Simulation summary

| formula | symmetry | system | method | remark | result | experiment |
|---|---|---|---|---|---|---|
| orthorhombic CsRbTe₃ | Cmc2₁, no. 36 | - | r²SCAN | - | energy of formation -0.90 eV/atom | - |
| Hf2IrRhCo2Ga2 | P-4m2 | - | OFR2 | - | net moment 0.25 μB/atom | - |
| monoclinic HfN₃TiZr | P2/m, no. 10 | point defect Hf(Zr)⁰, simulation box of 24 atoms | PBEsol | - | density of states within about 0.4 eV of the Fermi level 0.340 states/eV per atom | - |
| GePtSi₂Zr₂ | - | (100) surface slab, ~8 Å thick, indexed on the ordered crystal's axes, outermost Ge replaced by Sn | PBEsol | - | density of states within about 0.2 eV of the Fermi level 0.547 states/eV per atom | - |
| tetragonal AgInMg₂Te₄ | I4̄2m, no. 121 | - | HSE06 | - | computed widest gap near the Fermi level 2.045 eV; computed gap between filled and empty levels 2.045 eV | - |
| BiTeS | C2/m | (010) surface, 6.4 Å film | rMS-RPBEl | - | work function 3.94 eV | - |
| hexagonal Co₄NiPd (112̄0) | P6̄m2, no. 187 | 6.3 Å slab | PBEsol | - | mean distance to the nearest neighbour 2.384 Å; distance between the film's outermost nuclei 5.582 Å; shortest distance between two atoms 2.328 Å | - |
| monoclinic HgISbTe (010) | Cm, no. 8 | 8.5 Å slab | HISS | - | computed smallest direct gap 1.839 eV | - |
| orthorhombic CaGa₂Pt (001) | Cmcm, no. 63 | 3.5 Å slab | PET-OMAD-S (machine-learned potential) | - | surface energy 1.16 J/m2 | - |
| monoclinic AuBr₄Na₅ | C2/m, no. 12 | - | HSE06 | - | volume 27.1 Å³/atom | - |
| Cu2HgIn2S5 | P1 | Zn substituting for In (site 1 of 2), 1 in 8 | PBEsol | - | substitution energy 0.00 eV | - |
| tetragonal HfSi₂Ta₂ | P4/mbm, no. 127 | - | SCAN+rVV10 | - | density of states within about 0.4 eV of the Fermi level 0.262 states/eV per atom | - |
| Cu4CaCdSi2Te8 | Amm2 | - | PET-OMat-S (machine-learned potential) | - | volume 29.5 Å³/atom | - |
| monoclinic Ag₄Ge₂La₃Sn₂ (110) | C2/m, no. 12 | 6.5 Å slab | HSE06 | - | computed band gap 0.00 eV | - |
| monoclinic Cd₄SeTe₄Zn (010) | Cm, no. 8 | 4.5 Å slab | r2SCAN+D4 | - | computed band gap 2.43 eV | - |
| VMo2CrO6 | R3 | - | HSE06 | doubtful | computed widest gap near the Fermi level 0.283 eV; computed gap between filled and empty levels 0.283 eV; largest spin moment on one atom 2.445 μB | - |
| cubic HfO₃Ra | Pm3̄m, no. 221 | point defect Oᵢ⁰, simulation box of 35 atoms | r²SCAN | - | computed widest gap near the Fermi level 1.861 eV; computed gap between filled and empty levels 1.735 eV | - |
| hexagonal N₂VY (112̄0) | P6₃/mmc, no. 194 | 7.7 Å slab | optPBE-vdW | doubtful: it includes the strain energy of another functional's geometry | surface energy 2.08 J/m2 | - |
| hexagonal CuGe | P6₃/mmc, no. 194 | point defect V(Cu)⁰, simulation box of 32 atoms | HSE06 | - | density of states within about 0.4 eV of the Fermi level 0.274 states/eV per atom | - |
| cubic CSb₂Ti₆ | Fm3̄m, no. 225 | - | r²SCAN | - | volume 16.1 Å³/atom | - |
| orthorhombic Ba₂O₅W | Pnma, no. 62 | point defect P(O) (site 3 of 4), 1 out of 20 | B1WC | doubtful: a missing or small moment may come from starting with too little spin, or none | computed widest gap near the Fermi level 1.286 eV; net spin moment of the cell 0.000 μB; largest spin moment on one atom 0.000 μB | undoped Ba2O5W (Pnma): band gap = 3.9 eV (powder, UV-vis diffuse reflectance) |
| monoclinic O₈P₂SrTi | C2/c, no. 15 | - | HSE06 | - | computed widest gap near the Fermi level 4.608 eV; computed gap between filled and empty levels 4.608 eV | O8P2SrTi (phase not stated): optical gap = 3.6 eV (UV absorption edge, UV-Vis absorption) |
| orthorhombic GeSi₁₁ | Fmm2, no. 42 | point defect V(Si)⁰ (site 7 of 8), simulation box of 36 atoms | PBEsol | doubtful | net spin moment of the cell 0.275 μB; largest spin moment on one atom 0.029 μB | - |
| monoclinic Pt₄Rh₃Ru₂ | C2/m, no. 12 | - | optB88-vdW | doubtful: it includes the strain energy of another functional's geometry | energy of formation -0.01 eV/atom | - |
| Hf4Al3 | Cmmm | - | r²SCAN | - | lattice constant a 5.325 Å; lattice constant b 9.224 Å; lattice constant c 5.405 Å | - |
| Mn2IrN | P-6m2 | (11-20) surface, 4.0 Å film | r²SCAN | - | largest spin moment on one atom 3.411 μB | - |
| monoclinic CuInSe₃Sr (010) | P2₁/m, no. 11 | 8.1 Å slab | HISS+SOC | - | computed band gap 2.59 eV | - |
| BaPd2P2 | Cmme | Co substituting for Pd (4-fold site), 1 in 12 | r²SCAN | doubtful: the cells may differ in a second way, such as a distortion that only some of them made, so their differences needn't come from the stated change | density of states within about 0.4 eV of the Fermi level 0.439 states/eV per atom | - |
| MnZnTi2O6 | R3 | neutral Zn vacancy, 40-atom cell | r²SCAN | - | net spin moment of the cell 18 μB; largest spin moment on one atom 4.215 μB | - |
| monoclinic Al₃In₂P₅ (100) | C2, no. 5 | 4.4 Å slab | r²SCAN | - | computed smallest direct gap 1.203 eV | - |
| orthorhombic Nb₂Ru₅Ta (100) | Pbam, no. 55 | 10.8 Å slab | r²SCAN | - | mean distance to the nearest neighbour 2.564 Å; distance between the film's outermost nuclei 9.726 Å; shortest distance between two atoms 2.412 Å | - |
| orthorhombic InS₂Se₂Ta₂ (100) | Imm2, no. 44 | 8.5 Å slab | HSE06 | - | density of states within about 0.2 eV of the Fermi level 0.259 states/eV per atom | - |